Computed values

We ran MACE-MPA-0 (machine-learned potential) on CsCl-type CoHf and found that its cell volume per atom is 15.6 Å³/atom. In the lab, it shows a volume of 15.84 Å³/atom (diffraction).
When CuTl$_2$PSe$_2$ in I-4m2 is calculated with PET-OMat-S (machine-learned potential), the cell volume per atom is 27.2 Å³/atom.
We ran r²SCAN on Sr$_2$Sc$_3$InO$_8$ in Cm and found that its cell volume per atom is 12.8 Å³/atom.
We ran r2SCAN+SOC on HfZr5Rh4Cu2 in I4mm (+3% biaxial strain in the (110) plane) and found that its cell volume per atom is 17.7 Å³/atom.